Calculated properties

Q: What does DFT (PBEsol) give for MgAgSb (magnesium silver antimonide) [F-43m, cubic] (at p = 3 GPa)?
A: The electronic DOS in a window of about ±0.2 eV centered on the Fermi energy is 0.152 states/eV per atom, the Fermi-surface average of vF is 7.216 10⁵ m/s, the Voigt–Reuss–Hill shear modulus is 24.63 GPa, the Hill-averaged Young's modulus is 67.13 GPa, the stiffness matrix element C11 is 98.51 GPa and the stiffness matrix element C12 is 72.90 GPa.
In experiments on MgAgSb (I-4c2), the Young's modulus is 55 GPa (polycrystal, nanostructure, indentation).

Task: estimate the WC result for AlB2-type lutetium diboride.
Answer: electronic DOS in a window of about ±0.2 eV centered on the Fermi energy 0.287 states/eV per atom and Fermi-surface average of vF 6.940 10⁵ m/s

Q: What does DFT (r2SCAN) give for γ-titanium aluminide [P4/mmm, tetragonal] (at p = 2 GPa)?
A: The electronic DOS in a window of about ±0.2 eV centered on the Fermi energy is 0.788 states/eV per atom, the Fermi-surface average of vF is 4.124 10⁵ m/s, the ħω_p (directional average) is 5.038 eV, the ωp (basal plane) is 5.226 eV, the ωp ∥ c is 4.639 eV and the ρ × λ (directional average) is 9.037 10⁻¹⁶ Ω m².

Task: estimate the DFT (LDA) result for B2 ScCu.
Answer: electronic DOS in a window of about ±0.2 eV centered on the Fermi energy 0.647 states/eV per atom, Fermi-surface average of vF 5.032 10⁵ m/s, ħω_p (directional average) 5.359 eV and ρ × λ (directional average) 9.268 10⁻¹⁶ Ω m²

Q: What does DFT (LDA) give for TiMoAlC [P63mc]?
A: The electronic DOS in a window of about ±0.2 eV centered on the Fermi energy is 0.428 states/eV per atom.

Task: estimate the DFT (r2SCAN) result for GaIn2 [Fm-3m] (on the lattice of PtIn2).
Answer: electronic DOS in a window of about ±0.2 eV centered on the Fermi energy 0.406 states/eV per atom, ħω_p (directional average) 9.390 eV and ρ × λ (directional average) 7.824 10⁻¹⁶ Ω m²

Q: What does DFT (PBEsol) give for hcp Y [P63/mmc]?
A: The electronic DOS in a window of about ±0.2 eV centered on the Fermi energy is 1.942 states/eV per atom, the Voigt–Reuss–Hill shear modulus is 27.16 GPa, the Hill-averaged Young's modulus is 67.17 GPa, the stiffness matrix element C11 is 77.02 GPa, the stiffness matrix element C12 is 24.37 GPa and the stiffness matrix element C13 is 23.71 GPa.
In the lab, Y (P63/mmc) shows a shear modulus of 25.4 GPa (single crystal, Hill average of measured single-crystal constants), a Young's modulus of 64.8 GPa (hcp), a C11 of 77.9 GPa (hexagonal, single crystal, 298 K, adiabatic), a C12 of 29 GPa and a C13 of 21 GPa.

Q: What does WC give for B1 N2 Sb1 [P-4m2, tetragonal] (constrained to the AlBN2 lattice)?
A: The electronic DOS in a window of about ±0.2 eV centered on the Fermi energy is 0.366 states/eV per atom and the Fermi-surface average of vF is 4.031 10⁵ m/s.

Q: What does DFT (PBEsol) give for N1 Ti1 W1 [P3m1, trigonal]?
A: The electronic DOS in a window of about ±0.2 eV centered on the Fermi energy is 0.397 states/eV per atom, the Fermi-surface average of vF is 5.469 10⁵ m/s, the Voigt–Reuss–Hill shear modulus is 142.5 GPa, the Hill-averaged Young's modulus is 364.1 GPa, the stiffness matrix element C11 is 486.6 GPa and the stiffness matrix element C12 is 128.0 GPa.

Task: estimate the rSCAN result for La1 Zn1 [Pm-3m, cubic].
Answer: electronic DOS in a window of about ±0.2 eV centered on the Fermi energy 0.922 states/eV per atom and Fermi-surface average of vF 4.494 10⁵ m/s

Q: What does revPBE give for Ni2Si (dinickel silicide) [I4/mmm, tetragonal] (constrained to the Pt2Si lattice)?
A: The electronic DOS in a window of about ±0.2 eV centered on the Fermi energy is 0.650 states/eV per atom, the Fermi-surface average of vF is 4.711 10⁵ m/s and the maximum local spin moment is 0.000 Bohr magnetons.

Q: What does DFT (PBE) give for As2 Ba1 Cu2 [I4/mmm, tetragonal]?
A: The electronic DOS in a window of about ±0.2 eV centered on the Fermi energy is 0.463 states/eV per atom.

Q: What does DFT (PBEsol) give for RbSe2 [I4/mmm]?
A: The electronic DOS in a window of about ±0.2 eV centered on the Fermi energy is 0.991 states/eV per atom, the Fermi-surface average of vF is 2.902 10⁵ m/s, the ħω_p (directional average) is 2.871 eV, the ωp (basal plane) is 1.996 eV, the ωp ∥ c is 4.095 eV and the ρ × λ (directional average) is 19.98 10⁻¹⁶ Ω m².

Q: What does PBE+D3 give for B1 zinc(II) selenide (remark: doubtful)?
A: The electronic DOS in a window of about ±0.2 eV centered on the Fermi energy is 0.278 states/eV per atom.

Task: estimate the DFT (r2SCAN) result for HfZr3N4 [P-6m2].
Answer: electronic DOS in a window of about ±0.2 eV centered on the Fermi energy 0.268 states/eV per atom, Voigt–Reuss–Hill shear modulus 160.5 GPa, Hill-averaged Young's modulus 400.3 GPa, stiffness matrix element C11 514.4 GPa, stiffness matrix element C12 146.1 GPa and stiffness matrix element C13 124.1 GPa

Q: What does DFT (LDA) give for SnGe [F-43m] (+1.6% biaxial strain in the (001) plane, other dimensions held)?
A: The electronic DOS in a window of about ±0.2 eV centered on the Fermi energy is 0.076 states/eV per atom.